Simulation summary

- ordered In$_{0.25}$Ga$_{0.5}$Al$_{0.25}$P (I$\bar{4}$, #82): PBEsol transverse elastic wave velocity in the polycrystal 3.377 km/s, elastic Debye temperature θ$_D$ 402.8 K
- PdZrSi (P$\bar{6}$2m, #189): r2SCAN transverse elastic wave velocity in the polycrystal 3.247 km/s, elastic Debye temperature θ$_D$ 424.0 K
- PtRhTa$_2$ (Cmmm, #65): PBEsol transverse elastic wave velocity in the polycrystal 2.548 km/s, elastic Debye temperature θ$_D$ 339.1 K
- ordered Cs$_{0.5}$Rb$_{0.5}$O (C2, #5), C2 site ordering, fraction of unlike pairs = 62%: SevenNet-l3i5 (machine-learned potential) transverse elastic wave velocity in the polycrystal 1.573 km/s, elastic Debye temperature θ$_D$ 179.4 K
- ordered Si$_{0.5}$Ge$_{0.5}$ (I$\bar{4}$, #82): r2SCAN transverse elastic wave velocity in the polycrystal 4.022 km/s, elastic Debye temperature θ$_D$ 476.6 K
- FeHf$_2$N (P6$_3$/mmc, #194): PBEsol transverse elastic wave velocity in the polycrystal 2.802 km/s, elastic Debye temperature θ$_D$ 386.6 K
- RuAl2 (Pnma): r2SCAN transverse elastic wave velocity in the polycrystal 3.906 km/s, elastic Debye temperature θ$_D$ 539.3 K; vs expt.: RuAl2 (orthorhombic TiSi2 type, Fddd): Debye temperature 520 K (ceramic, from elastic constants, ultrasonic pulse echo)
- Pt$_5$Ni$_2$RuTi$_2$ (P4/mmm, #123): PBEsol transverse elastic wave velocity in the polycrystal 2.699 km/s, elastic Debye temperature θ$_D$ 373.6 K